Simulation summary

- CoSe (space group P63/mmc), at 3 GPa: GGA-PBE density of states within about 0.2 eV of the Fermi level 0.972 states/eV per atom, mean Fermi velocity 3.428 10⁵ m/s
- corundum-type Ti₂O₃ (space group R3̄c), (101̄0) in-plane biaxial strain of +1%, no out-of-plane cell relaxation: r²SCAN (remark: doubtful) density of states within about 0.2 eV of the Fermi level 0.373 states/eV per atom
- Pt₃Ta₂Se₈ (space group Pbam), (001) in-plane biaxial strain of -3%, no out-of-plane cell relaxation: GGA-PBEsol energy relative to the unstrained cell 10.20 meV/atom, mean in-plane stress, positive in tension -2.608 GPa
- SnSe₂ (space group P3̄m1), lattice parameters set to PtSe₂ values: HSE03 theoretical band gap 0.0 eV; vs observed: unstrained SnSe2 (phase not stated): band gap = 1.0 eV (single crystal, indirect)
- LiGaF₄ (space group R3̄m), lattice parameters set to LiInF₄ values: LDA theoretical smallest direct gap 3.918 eV
- RuCoRh (space group I4mm): PET-OMat-S (machine-learned potential) formation energy 0.1 eV per atom
- Bi₃Cu₃Sn₂ (space group Pmm2): GGA-PBEsol density 9.667 g/cm³, mean distance to the nearest neighbour 2.682 Å, lattice constant a 3.757 Å, lattice constant b 8.389 Å, lattice constant c 5.751 Å, mean distance from the Bi site to its 12 nearest neighbours 3.297 Å
- CaZnSn₂ (space group P4/mmm): PET-OMat-S (machine-learned potential) shear modulus (Hill average) 18.97 GPa, Young's modulus (Hill average) 49.61 GPa, elastic constant C11 63.58 GPa, elastic constant C12 40.83 GPa, elastic constant C13 28.75 GPa, elastic constant C33 63.94 GPa
- ordered InAs₀.₅Sb₀.₅ (space group P4̄m2): PET-OMat-S (machine-learned potential) formation energy -0.2 eV per atom
- wurtzite ZnO (space group P63mc): r²SCAN hole mass (harmonic mean over directions) 0.561 m_e; vs observed: hole mass = 0.59 m_e (wurtzite, single value)
- LuYSc2O6 (space group P4/mmm), on the lattice of LuYAl2O6: AM05 theoretical smallest direct gap 2.155 eV
- ordered Ge₁.₅SnSi₀.₅N₄ (space group Pm), under uniaxial strain of +3% in the [100] direction, other dimensions fixed: GGA-PBEsol mean distance to the nearest neighbour 1.848 Å, shortest distance from Ge to its first shell of neighbours 1.840 Å, longest distance from Ge to its first shell of neighbours 1.885 Å
- ordered Ba₀.₅Ca₀.₅HfO₃ (space group Pmm2): GGA-PBEsol volume 14 Å³ per atom
- In₃P₂As (space group P3m1): PET-OMAD-S (machine-learned potential) volume 26 Å³ per atom
- ordered Ga₀.₅Al₀.₅N (space group P3m1): HSE06@PBE theoretical band gap 4.4 eV
- Y₃ScIn₂N₆ (space group Pmmm), (001) in-plane biaxial strain of +3%, no out-of-plane cell relaxation: PET-OMAD-S (machine-learned potential) energy relative to the unstrained cell 28.37 meV/atom, mean in-plane stress, positive in tension 10.69 GPa
- Fe₃PtPdNi (space group Pmm2): r²SCAN theoretical band gap 0.0 eV
- zinc-blende AlAs (space group F4̄3m): GW (G0W0@PBE) theoretical smallest direct gap 2.954 eV; vs observed: smallest direct gap = 3.02 eV (zincblende, 300 K, earlier measurement quoted from literature)
- ordered W₀.₂₅Mo₀.₇₅S₁.₅Se₀.₅ (space group Cm), 6 GPa: PET-OMat-S+D3(BJ) (machine-learned potential) volume 17 Å³ per atom
- LaCdGe (space group P6̄m2): PET-OMat-S (machine-learned potential) volume 26 Å³ per atom
- KNaSbNbO₆ (space group F4̄3m), (110)-plane biaxial strain: +3%: GGA-PBE density 4.673 g/cm³, mean distance to the nearest neighbour 2.162 Å, shortest distance from O to its first shell of neighbours 1.999 Å, longest distance from O to its first shell of neighbours 2.083 Å, strain normal to the (110) plane -1.847 %
- TaNbCN (space group P4/mmm): MACE-MPA-0 (machine-learned potential) bulk modulus 335 GPa
- ReO3 (space group P6322), -1.5% biaxial strain in the (0001) plane: GGA-PBEsol lattice constant a 4.775 Å, lattice constant c 4.494 Å, density 8.766 g/cm³, mean distance to the nearest neighbour 1.882 Å, shortest distance from Re to its first shell of neighbours 1.882 Å, longest distance from Re to its first shell of neighbours 1.882 Å; vs observed: unstrained ReO3 (D0_9, Pm-3m): density = 7.38 g/cm³; unstrained ReO3 (P6322): a = 4.848, c = 4.48 Å
- Re₂WTiTe₈ (space group Pm), 0.5 GPa: PBE+D3(BJ) lattice constant a 6.313 Å, lattice constant b 3.440 Å, lattice constant c 13.24 Å, density 9.416 g/cm³, mean distance to the nearest neighbour 2.710 Å, shortest distance from W to its first shell of neighbours 2.688 Å
- Hf₃Ni₂Si₃ (space group Cmcm), (001)-plane biaxial strain: +1%: LDA density of states within about 0.4 eV of the Fermi level 0.477 states/eV per atom
- ordered W₀.₅Mo₀.₅S₂ (space group P6̄m2), ε_[112̄0] = +2%, uniaxial: PBE+D3(BJ) theoretical smallest direct gap 1.455 eV; vs observed: unstrained W0.5Mo0.5S2 (alloy, P63/mmc): smallest direct gap = 1.92 eV (80 K, reflectance)
- MgCd₂STe₂ (space group Imm2): LDA formation energy -0.6 eV per atom
- 2H-SnS₂ (space group P3̄m1), ε_[11̄00] = +2%, uniaxial: revPBE+D3(BJ) theoretical band gap 1.0 eV; vs observed: unstrained SnS2 (P-3m1): optical gap = 2.29 eV (300 K, piezoreflectance)
- monoclinic CoGe: GGA-PBE density of states within about 0.2 eV of the Fermi level 0.560 states/eV per atom
- AuInSn3 (space group Cc): GGA-PBE density of states within about 0.2 eV of the Fermi level 0.392 states/eV per atom
- AuCuSn2 (space group P-3m1), -3% uniaxial strain along [1-100]: optB88-vdW density of states within about 0.2 eV of the Fermi level 0.326 states/eV per atom
- smithsonite (ZnCO₃) (space group R3̄c): GGA-PBE hole mass (harmonic mean over directions) 1.675 m_e